DFT results

With r²SCAN, we obtain for silver indium ditelluride (I4̄2m, #121) (+1% isotropic strain within the (110) plane) (remark: without LO-TO splitting) an ω_max(Γ) of 207 cm⁻¹. As measured, unstrained AgInTe2 (I-42d) has a highest zone-centre phonon of 168 cm⁻¹ (far-infrared reflectivity).

Calculations on Sn₃CoY₂ (Cm, #8) with GGA-PBEsol yield a formation energy per atom of -0.58 eV atom⁻¹.

Calculations on Zn₃MgSi₂S₈ (R3̄m, #166) with GGA-PBEsol yield a bulk modulus K of 90 GPa.

With LDA (VWN), we obtain for AlCuAg₂ (P4mm, #99) an electronic DOS in a window of about ±0.2 eV centered on the Fermi energy of 0.258 states/eV per atom and an average Fermi velocity of 10.75 10⁵ m/s.

With GFN1-xTB (tight binding), we obtain for Mo₃WSe₈ (P6̄m2, #187) (remark: doubtful: it relaxed to a cell whose proportions differ from the given one's by over 8%) a volume of 19.7 Å3/atom.

Calculations on Ca₂Ba₂Li₄SbAs₃ (Cm, #8) with GGA-PBEsol (remark: doubtful: it relaxed to a cell whose proportions differ from the given one's by over 8%) yield a static dielectric constant κ of 26.4.

Calculations on Au2InGaS4 (I-4) (on the lattice of Ag2InGaS4) with HSE yield a theoretical minimum direct energy gap of 0.643 eV.

Calculations on IrTiSr (P4/nmm, #129) with GGA-PBEsol yield a resistivity ρ at 300 K of 72.2 micro-ohm cm.